First-principles data

We ran r2SCAN meta-GGA on ullmannite-type PdSbS (P213) and found that its volume per atom is 20.3 Å^3/atom. We ran r2SCAN+rVV10 on BiIn3S6 (P21/m, #11) and found that its volume per atom is 23.1 Å^3/atom. When La3SiSb (Pnma, #62) is calculated with r2SCAN+rVV10, the rigidity modulus is 27 GPa and the Young modulus is 70 GPa. We ran r2SCAN meta-GGA on the (101) surface of Zn3TeS2 (Cc) and found that its surface energy γ is 0.41 J/m². We ran phonons alone in r2SCAN, at 300 K on YNiSi2 (Cmcm) and found that its electron mean free path λ at 300 K (r2SCAN, with any SOC correction) is 8.6 nm and its electron-phonon resistivity ρe-ph at T = 300 K is 18.07 μΩ-cm. We ran strained cells' levels (r2SCAN, without spin-orbit coupling) on CaWO4 (I41/a) and found that its electron deformation potential is 1.2 eV. When a (11-22)-oriented surface of HfTaFe4 (P-3m1, #164) is calculated with r2SCAN+rVV10, the surface energy γ is 3.01 J/m². We ran HSE06 hybrid DFT on Mg3Al2Se6 (R3, #146) and found that its theoretical energy band gap is 3.12 eV. When MgBe3Te4 (P-43m, #215) is calculated with r2SCAN meta-GGA, the volume per atom is 25.3 Å^3/atom. When AgAlSiO4 (R3c, #161) is calculated with r2SCAN, of the electrons alone, at long wavelengths, the birefringence Δn is 0.049 and the optical index n is 1.505. When Ba3ZnTa2O9 (P-3m1, #164) is calculated with r2SCAN meta-GGA, the highest principal lattice thermal conductivity (LTC) at 300 K from an r2SCAN phonon BTE calculation is 5.04 W m⁻¹ K⁻¹. We ran HSE06 hybrid DFT on BiZrO4 (P-1, #2) and found that its magnetic moment per atom is 0.00 Bohr magnetons per atom. We ran HSE06 with independent particles, at long wavelengths on MgTeO4 (P2/c) and found that its long-wavelength birefringence in the independent-particle approximation with HSE06 bands is 0.066 and its independent-particle refractive index n(λ → ∞) from the HSE06 band structure is 1.85. When Sr2ZnS3 (Pnma) is calculated with DD-r2SCANH with spin-orbit coupling, the theoretical energy band gap is 4.04 eV. We ran r2SCAN meta-GGA on MnRu (Pm-3m, #221) and found that its largest atomic magnetic moment is 3.41 μ_B, its saturation magnetisation μ_0M_s is 1.37 T, its absolute spin polarisation at the Fermi level is 62 % and its magnetic energy difference ΔE = E_other − EFM (lowest-energy other order) is 28 meV per magnetic atom. We ran Boltzmann equation in r2SCAN on Sc3InS6 (I41/amd, #141) (temperature: 300, grain: 50) and found that its r2SCAN BTE lattice thermal conductivity at 300 K, averaged over x, y and z is 6.11 W m⁻¹ K⁻¹, its lattice thermal conductivity along the least conductive direction at 300 K (BTE, r2SCAN) is 5.67 W m⁻¹ K⁻¹, its highest-to-lowest directional ratio of lattice thermal conductivity κl at 300 K obtained by solving the BTE with r2SCAN force constants is 1.12, its average phonon linewidth-to-frequency ratio at 300 K from the Boltzmann transport equation with r2SCAN is 1.14 %, its relative coherence contribution to the lattice thermal conductivity at 300 K (BTE, r2SCAN) is 5.74 % and its direction-averaged κL (r2SCAN, 300 K, 50 nm grains) is 2.3 W m⁻¹ K⁻¹. When Co3Ge2Si (P1, #1) is calculated with r2SCAN meta-GGA, the rms group velocity of electrons at the Fermi energy is 1.39 10⁵ m/s, the a-axis plasma frequency is 0.93 eV, the plasma energy along the b direction is 0.93 eV and the plasma frequency along the c axis is 0.90 eV. When Hf4SiC2 (Cmcm) is calculated with r2SCAN meta-GGA, the K0 is 185 GPa. When YPdSn (Pnma) is calculated with the Boltzmann equation for a metal (on r2SCAN's electron-phonon coupling, with PBEsol's spin-orbit correction), the electron mean free path λ at 300 K (r2SCAN, with any SOC correction) is 6.2 nm, the ρph(300 K) from r2SCAN with any SOC correction is 35.63 μΩ-cm, the 300 K resistivity of 8-nm-wide square nanowires from r2SCAN, corrected for spin-orbit interaction where applicable is 42.2 μΩ-cm, the r2SCAN Drude scattering time τ of electrons at 300 K, including any SOC correction is 9.8 fs, the electrical resistivity anisotropy ratio (max/min) is 1.64 and the electrical resistivity due to phonon scattering at 300 K along the least resistive direction is 26.81 μΩ-cm. We ran r2SCAN meta-GGA on AgCr2Se4 (Fd-3m, #227) and found that its rigidity modulus is 16 GPa and its Young modulus is 45 GPa. When spinel CuAl5S8 is calculated with r2SCAN meta-GGA, the mass per unit volume is 3.06 g/cm3, the energy relative to competing phases is -11 meV per atom and the E_coh is 4.43 eV per atom. In experiments on Cu0.5Al2.5S4 (alloy, spinel, Fd-3m), the density is 3.06 g/cm³ (X-ray density). When TlMoO2(PO4) (Fddd) is calculated with r2SCAN meta-GGA, the volume per atom is 15.0 Å^3/atom. As measured, it has a volume of 14.89 Å³/atom (diffraction). We ran r2SCAN meta-GGA on the (0001) surface of Ba3ZnAl4 (P63mc) and found that its surface energy γ is 0.50 J/m². We ran r2SCAN meta-GGA on a (100)-oriented surface of Cu2GaAlTe4 (I-4, #82) and found that its surface energy γ is 0.70 J/m². When Ag2SiTeS2 (Cmc21, #36) is calculated with HSE06+D3, the magnetic moment per atom is 0.00 Bohr magnetons per atom. When Mg2SnSiP4 (I-4, #82) (temperature: 300, mass of: P, mass: 74.9) is calculated with Boltzmann equation in r2SCAN, with P's mass set to 74.9, the share of κ_lat due to interband phonon tunnelling at 300 K (r2SCAN, Boltzmann equation, mass substitution on one element) is 0.35 %, the r2SCAN BTE 4ph share of heat-carrying phonon scattering at T = 300 K with mass substitution on one element is 7.4 %, the phonon mean free path at 50% cumulative lattice thermal conductivity at 300 K (BTE, r2SCAN, one element's mass changed) is 222.8 nm, the κL along a at 300 K (BTE, r2SCAN, one element's mass modified) is 17.33 W m⁻¹ K⁻¹, the κL along b at 300 K (r2SCAN, phonon BTE, modified mass for one element) is 17.33 W m⁻¹ K⁻¹ and the κL along c at 300 K (r2SCAN BTE, mass of one atomic species changed) is 17.81 W m⁻¹ K⁻¹. When SnSi3O8 (Immm, #71) is calculated with HSE06 hybrid DFT, the theoretical energy band gap is 5.70 eV. We ran HSE06 hybrid DFT on Rb2InAlF6 (Fm-3m) and found that its highest zone-centre vibrational wavenumber from HSE06, excluding the LO shift is 537 cm⁻¹. When Mn4RuAl5 (P4/m) is calculated with r2SCAN meta-GGA, the largest atomic magnetic moment is 3.28 μ_B, the saturation magnetisation μ_0M_s is 0.00 T, the absolute spin polarisation at the Fermi level is 0.00 % and the magnetic energy difference ΔE = E_other − EFM (lowest-energy other order) is -20 meV per magnetic atom. We ran r2SCAN meta-GGA on ZrSnO3 (R-3, #148) and found that its ΔEf is -2.67 eV per atom. When ZrTiO4 (P21212) is calculated with DD-RSH-CAM with spin-orbit coupling, the theoretical difference between the lowest direct and fundamental band gaps (E_dir − Eg) in DD-RSH-CAM is 0.00 eV. We ran HSE06 hybrid DFT on MgZn2Te3 (Cmc21) and found that its theoretical energy band gap is 2.61 eV.